Calculated properties

formula & symmetry & functional & result & lab value \\
\hline
Co5Si3 & I4/mcm & r2SCAN meta-GGA & E$_f$ -0.3 eV/atom & - \\
NiAl5Si2P8 & I-4m2 & DFT (PBEsol) & theoretical E$_g$ 0.0 eV & - \\
CuSbSe2 & P3m1 & r2SCAN+rVV10 & theoretical E$_g$ 0.4 eV & CuSbSe2 (Pnma): optical gap 1.04 eV (taken as an indirect gap, at an unstated temperature, by diffuse reflectance, on a powder) \\
Sc29Ta8Ag38Al5 & I-42m & r2SCAN meta-GGA & E$_f$ -0.2 eV/atom & - \\